According to PET-OMat-S (machine-learned potential), pyrite-type nickel disulfide (space group Pa$\bar{3}$) has a cell volume per atom of 14.8 Å³/atom. When NiS2 (Pa-3) is measured, the volume is 15.33 Å³/atom (diffraction).
According to AM05, InGaN2 (space group P-4m2) has an excess enthalpy over a mechanical mixture of F$\bar{4}$3m InN and F$\bar{4}$3m GaN of 45.43 meV atom⁻¹.
At the PBE+D3(BJ) level, Te substituting for Se (site 1 of 3) in HfSn4S7Se3 (space group P1) (1 in 6) shows a calculated largest gap near E$_{F}$ of 0.324 eV and a calculated HOMO-LUMO gap of 0.324 eV.
According to hybrid DFT (HSE06), a slab cut parallel to the (110) plane of indium arsenide (InAs) (around 11 Å in thickness) has an electron affinity χ of 3.95 eV.
At the DFT (r2SCAN) level, a neutral Ge vacancy defect (site 2 of 5) in Ge$_{5}$Si (space group P6$_{3}$mc) (36-site supercell) (remark: doubtful: the moment doesn't fit the electron count, so bands are partly filled on this k-mesh) shows a total magnetic moment per cell of 0.614 Bohr magnetons and a maximum spin magnetic moment on a single atom of 0.178 Bohr magnetons.
At the r2SCAN+rVV10+SOC level, a neutral Al vacancy defect in Nb$_{6}$AlGa (space group Pm$\bar{3}$) (32-site supercell) shows a density of states N(E) averaged over approximately E$_{F}$ ± 0.4 eV of 1.198 states/eV per atom.
At the SevenNet-l3i5 (machine-learned potential) level, magnesium metasilicate (MgSiO$_{3}$) (space group C2/m) shows a Voigt–Reuss–Hill shear modulus of 79.33 GPa, an aggregate Young's modulus Y (VRH) of 194.6 GPa, a polycrystalline Poisson's ratio ν (Hill average) of 0.227, a polycrystalline longitudinal sound velocity of 8.340 km/s, a transverse elastic wave velocity in the polycrystal of 4.959 km/s and an elastic-constant Debye temperature T$_{D}$ of 750.5 K. In the lab, MgSiO3 (Ca-poor pyroxene) shows a shear modulus of 76 GPa. In the lab, MgSiO3 (bridgmanite, Pnma) shows a transverse speed of sound of 6.69 km/s. In the lab, MgSiO3 (enstatite, Pbca) shows a Debye temperature of 731 K (298 K, from elastic constants, from room-temperature elastic moduli). In the lab, MgSiO3 (orthorhombic) shows a Poisson's ratio of 0.216 (single crystal, 298 K, Hill average from single-crystal elastic constants, Brillouin scattering). In the lab, MgSiO3 (perovskite, Pnma) shows a longitudinal speed of sound of 10.94 km/s (298 K, isotropic average). In the lab, MgSiO3 (phase not stated) shows a Young's modulus of 90 GPa (ceramic).
At the WC level, Al$_{3}$P$_{2}$As (space group Imm2) (remark: doubtful) shows an electron effective mass m* of 0.32 m_e.
According to DFT-PBE, MnP-type IrSi (space group Pnma) (remark: doubtful: it includes the strain energy of another functional's geometry) has a ΔH$_{f}$ of -0.65 eV/atom. Measurements on it find a formation enthalpy of -0.694 eV/atom (298 K).
According to PET-OMat-S (machine-learned potential), AlGa$_{3}$PAs$_{2}$Sb (space group Cm) has a Voigt–Reuss–Hill shear modulus of 37.34 GPa, an aggregate Young's modulus Y (VRH) of 92.59 GPa, a largest normal-mode wavenumber at the simulation cell's Brillouin-zone center of 372.3 1/cm, an excess enthalpy over a mechanical mixture of P$\bar{4}$2m Ga$_{4}$PAs$_{2}$Sb and P$\bar{4}$2m Al$_{4}$PAs$_{2}$Sb of 0.712 meV atom⁻¹, a polycrystalline Poisson's ratio ν (Hill average) of 0.240 and an estimated Vickers hardness (empirical correlation) of 5.638 GPa.
At the DFT-PBE level, the (100) surface of Hf$_{2}$Ni$_{2}$Al (space group P4/mbm) (d$_{slab}$ = 3.5 Å) shows a surface energy of 2.08 J/m^2.
According to DFT-PBEsol, a neutral Al-on-Ga antisite in GaAl5N6 (space group P3m1) (48-atom cell) has a mean outward relaxation of the nearest neighbours around the defect of -0.044 Å and a maximum host-atom displacement of 0.051 Å.
According to DFT-PBEsol, the (110) surface of Mn$_{2}$NiAu (space group P4/mmm) (d$_{slab}$ = 8.3 Å) has a magnetic moment per atom of 2.14 μB/atom.
According to DFT-PBE, HInO2 (space group Pmn21) has a cell volume per atom of 10.4 Å³/atom. In experiments on it, the volume is 9.80 Å³/atom (diffraction).
At the DFT-PBE level, the (001) surface of LaIrSi-type BaPtAs (d$_{slab}$ = 13.6 Å) shows a surface energy of 0.63 J/m^2.
According to DFT-PBEsol, the (10$\bar{1}$0) surface of ZnNiTe$_{2}$ (space group P$\bar{3}$m1) (d$_{slab}$ = 3.7 Å) has a mean NN distance of 2.588 Å, a z$_{max}$ − z$_{min}$ of the slab's atomic positions of 2.521 Å and a shortest interatomic distance d$_{min}$ of 2.583 Å.
At the DFT-PBE level, substitutional C on the N site (site 3 of 5) in GaAl$_{2}$B$_{2}$N$_{5}$ (space group R3m) (C doping level: 6.67%) shows an a of 2.948 Å, a c lattice constant of 36.31 Å, an average nearest-neighbor distance at the doped site of 1.530 Å and a relative change in mean atomic volume of 1.178 %.
At the DFT-PBEsol level, a neutral Cd-on-Hg antisite in Cd$_{3}$HgSe$_{4}$ (space group P$\bar{4}$3m) (32-site supercell) shows a mean outward relaxation of the nearest neighbours around the defect of -0.019 Å and a maximum host-atom displacement of 0.019 Å.
According to SevenNet-l3i5 (machine-learned potential), Co2ZrSi2 (space group I4/mmm) has a cell volume per atom of 13.6 Å³/atom.
According to DFT-PBE, the (11$\bar{2}$0) surface of Pb$_{4}$SnS$_{2}$Se$_{3}$ (space group R$\bar{3}$m) (d$_{slab}$ = 4.3 Å) has an electron affinity χ of 3.21 eV.
According to AM05, Ga$_{2}$Al$_{2}$GeO$_{8}$ (space group C2/m) has a calculated largest gap near E$_{F}$ of 3.132 eV and a calculated HOMO-LUMO gap of 3.132 eV.
At the DFT (r2SCAN) level, Si substituting for N (next to 3 Al and 1 Ga) in Ga5AlN3P3 (space group P3m1) (1 in 9) (remark: doubtful) shows a substitution energy of 2.77 eV.
At the DFT-PBEsol level, Rb substituting for Sr in SrAu2O4 (space group I41/a) (1 in 4) shows a total magnetic moment per cell of 0.999 Bohr magnetons and a maximum spin magnetic moment on a single atom of 0.064 Bohr magnetons.
According to DFT (LDA), the (11-20) surface of rhombohedral Bi (space group R-3m) (4.6 Å film) has a work function Φ of 4.32 eV. When Bi (R-3m) is measured, the work function is 4.23 eV (photoelectric).
According to DFT-PBE, a slab cut parallel to the (001) plane of manganese aluminum germanide (MnAlGe) (around 12 Å in thickness) has a work function Φ of 4.58 eV.
According to revPBE, BaFe2PAs (space group I4mm) has a density of states N(E) averaged over approximately E$_{F}$ ± 0.2 eV of 0.591 states/eV per atom.
At the DFT-PBEsol level, the (110) surface of PtPdGeSi (space group Pmc21) (9.3 Å film) shows a mean NN distance of 2.440 Å, a z$_{max}$ − z$_{min}$ of the slab's atomic positions of 8.356 Å and a shortest interatomic distance d$_{min}$ of 2.390 Å.
At the DFT (r2SCAN) level, a neutral Al vacancy defect in In$_{2}$AlN$_{3}$ (space group P3m1) (24-site supercell) shows a mean outward relaxation of the nearest neighbours around the defect of 0.366 Å and a maximum host-atom displacement of 0.387 Å.
At the DFT-PBEsol level, substitutional W on the Ta site (site 2 of 2) in Ta$_{4}$NbC$_{5}$ (space group C2/m) (1 of 12 replaced) shows a density of states N(E) averaged over approximately E$_{F}$ ± 0.4 eV of 0.332 states/eV per atom.
According to hybrid DFT (HSE06), the (100) surface of GeSc$_{2}$Te$_{4}$ (space group I$\bar{4}$m2) (d$_{slab}$ = 8.7 Å) has a calculated lowest direct bandgap of 1.146 eV.
According to DFT-PBE, the (110) surface of orthorhombic tridymite (silica) (space group C222$_{1}$) (d$_{slab}$ = 4.4 Å) has a calculated band gap E$_{g}$ of 5.48 eV. When bulk SiO2 (phase not stated) is measured, the band gap is 9.2 eV.
According to DFT-PBEsol, Ru$_{3}$Ga$_{4}$ (space group C2/m) has a cell volume per atom of 16.2 Å³/atom.